trigonal Pt2S3Tl (space group P-3m1)
functional: DFT-HSE06
calculated E_gap: 1.58 eV

MgGa2Te4 (space group I-4)
functional: DFT-HSE06
calculated E_gap: 2.25 eV

rhombohedral CrI6InTl2 (space group R-3)
functional: DFT-r2SCAN
calculated E_gap: 0.74 eV

rhombohedral BaCoH8Mg2 (space group R-3m)
functional: r2SCAN+rVV10
calculated E_gap: 0.00 eV

tetragonal Br2CsF2Tl (space group P4/mmm)
functional: DFT-r2SCAN
calculated E_gap: 1.49 eV

cubic Li2MnSn (space group F-43m)
functional: DFT-r2SCAN
calculated E_gap: 0.31 eV

rhombohedral AsBrCa2 (space group R-3m)
functional: HSE06+D3
calculated E_gap: 2.03 eV

TiNb2Ge2 (space group P4/mbm)
functional: DFT-r2SCAN
calculated E_gap: 0.00 eV

rhombohedral Br3Cl3Cu2Zr (space group R3)
functional: DFT-HSE06
calculated E_gap: 2.54 eV

monoclinic Br4CaPb (space group P2_1/c)
functional: DFT-HSE06
calculated E_gap: 4.00 eV

La3Co (space group Immm)
functional: r2SCAN+rVV10
calculated E_gap: 0.00 eV
experiment: La3Co (D0_11, Pnma): band gap 0 eV (a metal, no gap)

NaVWO6 (space group P-1)
functional: DFT-HSE06
calculated E_gap: 4.45 eV

TlNbTe2 (space group P-6m2)
functional: optB88-vdW
calculated E_gap: 0.00 eV

LaBeON (space group I212121)
functional: DFT-r2SCAN
calculated E_gap: 1.81 eV

tetragonal CuNaSe (space group P4/nmm)
functional: DFT-r2SCAN
calculated E_gap: 0.57 eV

half-Heusler CoMnSb
functional: DFT-HSE06
calculated E_gap: 0.00 eV

orthorhombic LiP4Zr3 (space group Cmmm)
functional: DFT-PBEsol
calculated E_gap: 0.00 eV

tetragonal Br2Hg3Se2 (space group P-4m2)
functional: DFT-HSE06
calculated E_gap: 0.82 eV
experiment: Br2Hg3Se2 (phase not stated): band gap 2.22 eV

tetragonal SrHI (strontium hydride iodide) (space group P4/nmm)
functional: DFT-HSE06
calculated E_gap: 4.31 eV

cubic Ag3TaTe4 (space group P-43m)
functional: DFT-r2SCAN
calculated E_gap: 1.47 eV

monoclinic Cl2NbS2 (space group C2/m)
functional: DFT-HSE06
calculated E_gap: 2.40 eV
experiment: band gap 1.89 eV (single crystal, 298 K, indirect, optical absorption)

tetragonal BaFrP (space group P4/nmm)
functional: DFT-HSE06
calculated E_gap: 1.41 eV

Ba2TiPoO6 (space group R-3)
functional: DFT-HSE06
calculated E_gap: 3.35 eV

cubic GeOsV6 (space group Pm-3)
functional: DFT-r2SCAN
calculated E_gap: 0.00 eV

rhombohedral RbS2Sc (space group R-3m)
functional: DFT-HSE06
calculated E_gap: 2.80 eV

trigonal Cl2Sr2Te (space group P-3m1)
functional: DFT-HSE06
calculated E_gap: 3.87 eV

orthorhombic N2O3W2 (space group Pmmn)
functional: DFT-r2SCAN
calculated E_gap: 1.04 eV

Cu3TeS3Cl (space group R3m)
functional: DFT-HSE06
calculated E_gap: 2.05 eV

ScO(OH) (space group Cmc21)
functional: HSE06+D3
calculated E_gap: 6.35 eV

cubic HfOS (hafnium oxysulfide) (space group P2_13)
functional: DFT-HSE06
calculated E_gap: 4.01 eV

tetragonal BeCuLaSi2 (space group I-4m2)
functional: DFT-r2SCAN
calculated E_gap: 0.00 eV

rhombohedral Al4C3 (space group R-3m)
functional: DFT-HSE06
calculated E_gap: 2.16 eV
experiment: band gap 2.3 eV (single crystal, optical absorption)